First-principles data

ZrSeTe (C2/m), +0.8% uniaxial strain along [100] by r2SCAN+SOC → density of states within about 0.2 eV of the Fermi level 0.111 states/eV per atom
SrCaZnAs2 (Cmc21) by PET-OMAD-S (machine-learned potential) → shear modulus (Hill average) 30.46 GPa, Young's modulus (Hill average) 74.64 GPa, Poisson's ratio (Hill average) 0.225, longitudinal speed of sound in a polycrystal 4.282 km/s, transverse speed of sound in a polycrystal 2.551 km/s, elastic Debye temperature 290.1 K
Cu2CaGeTe4 (I-42m) by HSE06 (remark: without LO-TO splitting) → top optical phonon 236 cm⁻¹
Fr4ZnSb2 (R-3m) by r²SCAN → energy of formation -0.5 eV per atom
Y3ScP4 (Pm-3m) by PBEsol → transverse speed of sound in a polycrystal 3.833 km/s, elastic Debye temperature 457.3 K
PbSnSSe (R-3m), (0001)-plane biaxial strain: -3% by HSE06 → computed band gap 0.0 eV
Cs2RbAgF4 (Immm) by HSE06 (remark: doubtful: it includes the strain energy of another functional's geometry) → energy of mixing from Cs3AgF4 and Rb3AgF4 in the Immm structure 18.61 meV/atom
Li3PTeSe3 (Cm), (100)-plane biaxial strain: +0.75% by PBEsol → computed smallest direct gap 1.742 eV
MgCoMn3O8 (P63mc) by r²SCAN (remark: not the ground state; doubtful) → hole mass (harmonic mean over directions) 6.769 m_e
Ca2RuPtO6 (C2/m) by PBEsol → volume 11 Å³ per atom
SrLaAuSTe2 (Cmcm), (001)-plane biaxial strain: +0.8% by HSE06 → computed band gap 1.4 eV
ZrSe3 (zirconium triselenide) (P21/m) by r2SCAN+D3(BJ) → computed band gap 0.6 eV [observed: optical gap 1.2 eV (ZrSe3 type, optical absorption)]
AuCuGaAl (Cmme), with the lattice vectors of IrCuGaAl by HSE12s+SOC → computed band gap 0.0 eV
ZnIn2SiP4 (I-42m) by HSE06 → lowest optical phonon at the zone centre (negative if imaginary) 86.93 cm⁻¹
Cd3Sn (Pm-3m) by HISS → elastic constant C44 2.88 GPa, Poisson's ratio (Hill average) 0.444, longitudinal speed of sound in a polycrystal 2.749 km/s, transverse speed of sound in a polycrystal 0.874 km/s, elastic Debye temperature 103.6 K
ordered K0.5Rb0.5IO3 (Pm) by HSE06 → energy of formation -0.9 eV per atom
Pb2BiNbO6 (C2/m) by PBEsol → lowest optical phonon at the zone centre (negative if imaginary) -66.82 cm⁻¹, mean electronic relative permittivity 7.784, long-wavelength refractive index (mean over directions) 2.790
Pd3Al (Pm-3m), on the lattice of Pd3In by r²SCAN → lowest optical phonon at the zone centre (negative if imaginary) 90.80 cm⁻¹
NbRh3In2 (P4/mmm) by LAK → density of states within about 0.2 eV of the Fermi level 0.511 states/eV per atom
SrLa2S2F4 (I4/mmm) by HSE06 → lowest optical phonon at the zone centre (negative if imaginary) 72.44 cm⁻¹
SrPdIrGe2 (I-4m2) by PET-OMat-S (machine-learned potential) (remark: without LO-TO splitting) → top optical phonon 211 cm⁻¹
BaTiWO6 (P312) by LDA → computed band gap 2.9 eV
Ga3Al2P5 (R3m) by PET-OMat-S (machine-learned potential) → mean lattice thermal conductivity at 300 K 41.74 W/(m K), lattice thermal conductivity across the c axis at 300 K 48.26 W/(m K), mean lattice thermal conductivity at 300 K with a single isotope of each element 42.81 W/(m K)
TiW2O8 (P-3m1) by HSE06+D3 → density 5.295 g/cm³, mean distance to the nearest neighbour 1.779 Å, lattice constant a 5.648 Å, lattice constant c 6.170 Å, mean distance from the Ti site to its 6 nearest neighbours 1.929 Å
CdRuPdIn (F-43m) by r²SCAN → volume 17 Å³ per atom
Ba2La2O2SeS2 (C2/m) by r²SCAN → volume 27 Å³ per atom
Zn2GaBiO6 (R3) by QSGW → computed band gap 2.8 eV
Fr2Ga2P2O (C2/m) by r2SCAN+D3(BJ) → static permittivity 11
FeSi-type PdAl by r²SCAN (remark: without LO-TO splitting) → top optical phonon 339 cm⁻¹
WO3 (Pm-3m), +2.25% shear strain between [001] and [110] by PBEsol → energy relative to the unstrained cell 1.486 meV/atom, shear stress 1.547 GPa
MoSnO4 (P213), +3% biaxial (001) strain at constant perpendicular cell length by PBEsol (remark: without LO-TO splitting) → top optical phonon 917 cm⁻¹ [observed: MoSnO4 (P213): highest zone-centre phonon 911 cm⁻¹ (nanostructure, Raman)]
KLi2F3 (I4/mmm) by PBEsol → volume 11 Å³ per atom